DFT results

We ran SG4 on the (110) surface plane of Sc4Ru3Si (space group P4/mmm, no. 123) (9.1 Å film) and found that its work function Φ is 4.08 eV.

When ZnCdO4 (space group P21/c) is calculated with HSE06, the reciprocal of the direction-averaged inverse hole effective mass is 1.172 m0 and the excess enthalpy over a mechanical mixture of Pa-3 ZnO2 and Pa-3 CdO2 is 29.34 meV/atom.

We ran HSE06 on the (100) surface plane of ScFe4As2 (space group P4_2/mnm, no. 136) (3.5 Å film) and found that its density of states N(E) averaged over approximately EF ± 0.2 eV is 0.214 states/eV per atom, its degree of spin polarisation around EF is 45.51 % and its highest spin magnetic moment among all atomic sites is 3.027 Bohr magnetons.

We ran HISS+SOC on InAlP2 (space group Cm) and found that its theoretical largest spacing between adjacent energy levels near the Fermi level is 2.480 eV and its theoretical occupied-unoccupied gap is 2.480 eV. Measurements on Al0.5In0.5P (alloy, F-43m) find a smallest direct gap of 2.69 eV (film, 5 K).

When a substitutional Mn atom (site 1 of 2) in germanium (Ge) (space group P4_32_12, no. 96) (1 in 48) is calculated with LDA, the total spin moment per cell is 3 Bohr magnetons and the highest spin magnetic moment among all atomic sites is 3.273 Bohr magnetons.

When Ni substituting for Rh in TaMn4Rh (space group F-43m) (1 in 4) is calculated with r²SCAN (remark: doubtful: the average over energy may be far from the value at the Fermi level itself, and can even change the other way), the density of states N(E) averaged over approximately EF ± 0.4 eV is 1.192 states/eV per atom.

When a (010) film of Hf2S3 (about 11 Å thick, with Se for the outermost S) is calculated with PBEsol, the mean nearest-neighbor separation is 2.485 Å, the thickness t measured between outermost atomic centres is 9.340 Å and the nearest-neighbor distance between a substituted site and the rest of the film is 2.552 Å.

We ran HISS on the (11-20) surface plane of TiIr2RhAl4 (space group R-3m, no. 166) (10.7 Å film) (remark: not the ground state) and found that its theoretical electronic band gap is 0.00 eV.

When a W substitutional on Ta in TaPtZn2 (space group P4mm, no. 99) (1 in 8) is calculated with BEEF-vdW, the density of states N(E) averaged over approximately EF ± 0.4 eV is 0.351 states/eV per atom.

We ran PBEsol on strontium titanate (SrTiO3) (space group R-3, no. 148) and found that its theoretical electronic band gap is 3.72 eV. As measured, SrTiO3 (perovskite) has a band gap of 3.2 eV (approximate value).

When the (010) surface of Ru3Pt2Ni (space group Cm) (4.1 Å film) is calculated with HSE03 (remark: doubtful: it includes the strain energy of another functional's geometry), the surface energy σ is 2.22 J/m^2.

We ran PBEsol on a neutral vacant Ir site in MgSc4Ir2Cu (space group R-3m, no. 166) (32-atom cell) and found that its density of states N(E) averaged over approximately EF ± 0.4 eV is 0.708 states/eV per atom.

We ran r²SCAN on a Sn substitutional on As (next to 2 Bi and 4 Sb) in BiSbAs2 (space group Pm, no. 6) (1 in 16) and found that its substitution energy is 0.26 eV.

We ran v2-sregTM on an As substitutional on C in AgNCO (space group P2_1/m, no. 11) (1 in 8) and found that its total spin moment per cell is 1 Bohr magnetons and its highest spin magnetic moment among all atomic sites is 0.274 Bohr magnetons.

We ran r2SCAN+SOC on a neutral vacant Pd site (site 2 of 4) in Mg2HfPd9 (space group P4/mmm, no. 123) (48-atom cell, from the pure elements) (remark: doubtful: it includes the strain energy of another functional's geometry) and found that its energy of formation is 1.35 eV.

When the (100) surface of NaCuF3 (space group Pnma) (11.1 Å film) is calculated with HSE06 (remark: doubtful: two programs disagree under PBEsol), the highest spin magnetic moment among all atomic sites is 0.836 Bohr magnetons.

We ran HISS on a neutral interstitial N atom in Y3TiGa12 (space group P4/mmm, no. 123) (32-atom cell) and found that its density of states N(E) averaged over approximately EF ± 0.4 eV is 0.333 states/eV per atom.

When Rh substituting for Sn in ilmenite CdSnO3 (space group R-3) (1 in 8) is calculated with PET-OMat-S (machine-learned potential), the substitution energy is 3.21 eV.

We ran PBEsol on a neutral vacant Sn site (10-fold site) in Ni3Sn4 (space group R-3m, no. 166) (28-atom cell) and found that its density of states N(E) averaged over approximately EF ± 0.4 eV is 0.456 states/eV per atom.

We ran PBEsol on Rb4RhO4 (space group C2/m, no. 12) and found that its magnetic moment is 0.33 μB per atom.

We ran r2SCAN+rVV10 on the (100) surface plane of ZrNi2Si2 (space group I4/mmm, no. 139) (9.3 Å film) and found that its work function Φ is 4.67 eV.

We ran r²SCAN on the (100) surface of rutile GeO2 (space group P42/mnm) (6.6 Å film) and found that its mean nearest-neighbor separation is 1.841 Å, its film thickness t from the outermost nuclear positions is 6.338 Å and its smallest interatomic separation is 1.815 Å.

We ran HISS on a neutral Pd-on-Pt antisite in TaRuPtPd (space group Pmmm) (32-atom cell) and found that its density of states N(E) averaged over approximately EF ± 0.4 eV is 0.427 states/eV per atom.

When a freestanding sheet of PtPd2Te3Se3 (space group R3, no. 146) (4 layers) is calculated with r2SCAN+D3(BJ) (remark: doubtful), the work function Φ is 4.57 eV.

When Rh4Al (space group I4/m, no. 87) is calculated with r²SCAN, the lattice parameter along the a axis is 5.980 Å, the lattice constant c is 3.827 Å, the density is 10.64 g/cm3, the mean nearest-neighbor separation is 2.654 Å and the smallest interatomic separation is 2.654 Å.

We ran HISS on the (100) surface of Ni3Sb (space group I4/mmm) (5.5 Å film) and found that its work function Φ is 4.68 eV.

We ran PBEsol on the (100) surface plane of CoNi4 (space group C2/m, no. 12) (3.5 Å film) and found that its work function Φ is 4.99 eV.

We ran r²SCAN on the (001) surface of ScNiAl2 (space group Cmcm) (13.3 Å film) and found that its surface energy σ is 2.07 J/m^2.

When a neutral vacant Cd site in Cd2OTe (space group I-42d, no. 122) (32-atom cell) is calculated with PBEsol, the density of states N(E) averaged over approximately EF ± 0.4 eV is 0.217 states/eV per atom.

We ran PET-MAD-S 1.6 (machine-learned potential) on Sc2InN (space group P6_3/mmc, no. 194) and found that its G_VRH is 75.56 GPa, its VRH Young's modulus is 176.7 GPa, its second-order elastic constant C11 is 196.7 GPa, its second-order elastic constant C12 is 38.97 GPa, its second-order elastic constant C13 is 33.88 GPa and its second-order elastic constant C33 is 193.5 GPa.

We ran HSE06 on a neutral S antisite on the Tl site in Fe2TlS2 (space group I4/mmm, no. 139) (25-atom cell, from the pure elements) (remark: doubtful: it includes the strain energy of another functional's geometry) and found that its energy of formation is 0.48 eV.

We ran PBEsol on a freestanding sheet of BiSbTe2Se and found that its conduction-band effective mass is 0.10 m0.